Q: What does r2SCAN give for Sr4Sn3O10 in I4/mmm, No. 139 (+2.4% biaxial strain in the (100) plane)?
A: The cell volume per atom is 14.6 A^3/atom.

Task: estimate the PBEsol result for Fe3Co2Pt6Ni in Amm2, No. 38.
Answer: cell volume per atom 13.2 A^3/atom

Q: What does r2SCAN give for NiPtAu2Ag4 in Pm, No. 6 (-1.5% biaxial strain in the (001) plane)?
A: The cell volume per atom is 15.9 A^3/atom.

Q: What does rMS-RPBEl give for Hf4C3O in Cmmm, No. 65?
A: The cell volume per atom is 12.3 A^3/atom.

Task: estimate the MACE-MPA-0 (machine-learned potential) result for NaGaCl3Br in Cm, No. 8 (Cm order with 44% unlike pairs) (remark: doubtful: it relaxed to a cell whose proportions differ from the given one's by over 8%).
Answer: cell volume per atom 34.7 A^3/atom

Q: What does PBEsol give for Sc5Pt4Sn in P4/mmm (+1.6% uniaxial strain along [100]) (remark: doubtful: the k-mesh, or the interpolation on it, may be too coarse)?
A: The cell volume per atom is 18.3 A^3/atom.

Q: What does HSE06+D3 give for C2H10N2OS3W in P21/c, No. 14?
A: The cell volume per atom is 11.6 A^3/atom.
Experimentally, it has a volume of 11.75 Å³/atom (293 K, diffraction).

Task: estimate the PET-OMAD-S (machine-learned potential) result for Co2C in Pnnm (-0.75% uniaxial strain along [100]).
Answer: cell volume per atom 8.7 A^3/atom
As measured, unstrained Co2C (Pnnm) has a volume of 9.38 Å³/atom (diffraction).

Task: estimate the r2SCAN result for AuCu2Hg in I-4m2.
Answer: cell volume per atom 15.4 A^3/atom

Task: estimate the OFR2 result for Sc4CSb2 in I4/mmm, No. 139.
Answer: cell volume per atom 20.5 A^3/atom

Q: What does rVV10 give for Ne in Fm-3m, No. 225 (at 4.5 GPa) (remark: doubtful: two programs disagree under rVV10)?
A: The cell volume per atom is 12.8 A^3/atom.

Q: What does OFR2 give for FeTe in P63/mmc, No. 194?
A: The cell volume per atom is 17.9 A^3/atom.
In the lab, FeTe (P63/mmc) shows a volume of 17.67 Å³/atom (diffraction).

Task: estimate the PBEsol+D3(BJ) result for wurtzite-derived Mg2SbN3.
Answer: cell volume per atom 13.6 A^3/atom

Task: estimate the PBEsol result for RbCaVI2Cl4 in C2 (spins alternating (001) planes).
Answer: cell volume per atom 33.2 A^3/atom

Q: What does r2SCAN+D3(BJ)+SOC give for C20H16Br2 in P-1, No. 2 (at 3 GPa)?
A: The cell volume per atom is 8.8 A^3/atom.
Experimentally, C20H16Br2 (P-1) at ambient pressure has a volume of 10.60 Å³/atom (133 K, diffraction).

Task: estimate the rev-vdW-DF2 result for Ge2SiC in R-3m (at 1.5 GPa).
Answer: cell volume per atom 17.9 A^3/atom